{"compound": "indium vanadium oxide (InV7O18)", "space_group": "R32, No. 155", "method": "r2SCAN+U", "incompressibility [GPa]": 39}
{"compound": "Ag2Cu4Ta2TeSe7", "space_group": "Cm, No. 8", "method": "r2SCAN+rVV10", "net spin moment [μB/atom]": 0.00}
{"compound": "palladium thallium telluride (Pd5TlTe2)", "space_group": "I4/mmm, No. 139", "method": "phonons alone in r2SCAN, at 300 K", "electron mean free path λ at 300 K (r2SCAN) [nm]": 6.6}
{"compound": "lithium tantalum oxide (Li5TaO5)", "space_group": "C2/m, No. 12", "method": "DFT-r2SCAN", "net spin moment [μB/atom]": 0.00}
{"compound": "BeAsP", "space_group": "C2/c, No. 15", "method": "DFT-HSE06", "calculated smallest direct gap [eV]": 1.22, "mass per unit volume [g/cm³]": 3.70, "E_compound − E_competing phases [meV atom⁻¹]": 38}
{"compound": "Li-Al compound LiAl7", "space_group": "Fm-3m, No. 225", "method": "DFT-r2SCAN", "net spin moment [μB/atom]": 0.00}
{"compound": "barium bismuth oxide (Ba5Bi6O18)", "space_group": "C2/c, No. 15", "method": "DFT-r2SCAN", "net spin moment [μB/atom]": 0.00}
{"compound": "(172)-oriented Al6Sb4Te3 surface", "space_group": "Imm2, No. 44", "method": "r2SCAN+rVV10", "surface energy per unit area [J m-2]": 0.67}
{"compound": "MgMoO4", "space_group": "P-1", "method": "r2SCAN+U", "volume [Å³ per atom]": 14.4, "experiment": "MgMoO4 (C2/m): volume 13.23 Å³/atom (293 K, diffraction)"}
{"compound": "GeI2", "space_group": "P6_3/mmc, No. 194", "method": "r2SCAN+D4", "formation enthalpy [eV/atom]": -0.18, "experiment": "GeI2 (P-3m1): formation enthalpy -88.002 kJ/mol (298 K)"}
{"compound": "Sc2BeSi3", "space_group": "P6/mmm", "method": "r2SCAN+rVV10", "incompressibility [GPa]": 108}
{"compound": "sodium indium zirconium telluride (Na2In3ZrTe6)", "space_group": "R-3m, No. 166", "method": "r2SCAN+rVV10", "remark": "the magnetic order is undecided", "maximum atomic magnetic moment μ_max [Bohr magnetons]": 0.56, "net magnetization [T]": 0.03, "abs(P(E_F)) [%]": 26, "magnetic energy difference ΔE = E_other − E_FM (lowest-energy other order) [meV per magnetic atom]": 0.0}
{"compound": "Cs2Hf3Ge3WO16", "space_group": "Cm", "method": "r2SCANh", "calculated smallest direct gap [eV]": 4.80, "mass per unit volume [g/cm³]": 4.36, "E_compound − E_competing phases [meV atom⁻¹]": 80}
{"compound": "(10-14)-oriented NiGe(BO3)2 surface", "space_group": "R-3, No. 148", "method": "r2SCAN+U", "surface energy per unit area [J m-2]": 0.97}
{"compound": "beryllium aluminum sulfide (BeAl2S4)", "space_group": "Pnma, No. 62", "system": "start: r²SCAN, carriers: holes", "method": "G0W0 from r2SCAN, with spin-orbit coupling where it matters, averaged at 300 K, over all directions", "average effective mass of holes in one-shot GW [m0]": 1.68}
{"compound": "titanium molybdenum silicide (TiMoSi4)", "space_group": "Cccm, No. 66", "method": "DFT-PBEsol", "mass per unit volume [g/cm³]": 5.24, "E_compound − E_competing phases [meV atom⁻¹]": 83, "density of states at the Fermi energy [per eV per atom]": 0.54}
{"compound": "Ba-Ca-Rh compound Ba5Ca2Rh3", "space_group": "Cmc2_1, No. 36", "method": "DFT-r2SCAN", "incompressibility [GPa]": 24}
{"compound": "Ti4Rh3", "space_group": "R-3", "method": "DFT-r2SCAN", "net spin moment [μB/atom]": 0.00}
{"compound": "Th2CH2", "space_group": "P-3m1, No. 164", "system": "spin-orbit: if heavy", "method": "Ziman's formula (on r2SCAN's electron-phonon coupling, with PBEsol's spin-orbit correction)", "(1/ρ)(dρ/dT) of the phonon-limited resistivity at 300 K in r2SCAN with any SOC correction [% per K]": 0.427}
{"compound": "Cs2CdSiO4", "space_group": "C222_1, No. 20", "method": "r2SCAN+rVV10", "net spin moment [μB/atom]": 0.00}
{"compound": "NaLiTe6", "space_group": "P3m1", "method": "r2SCAN+rVV10", "formation enthalpy [eV/atom]": -0.44}
{"compound": "Ba7Ca2Mn5O20", "space_group": "C2", "system": "temperature: 300", "method": "Boltzmann equation in PET-OMat, on a structure that the potential relaxed and DFT didn't", "phonon ⟨Γ/ω⟩ at 300 K (MLIP, BTE) [%]": 9.18}
{"compound": "Ca3GeCl3", "space_group": "Pm-3m", "system": "(310) surface", "method": "DFT-PBEsol", "surface energy per unit area [J m-2]": 0.46}
{"compound": "orthorhombic In2W3O12", "method": "DFT-r2SCAN", "net spin moment [μB/atom]": 0.00}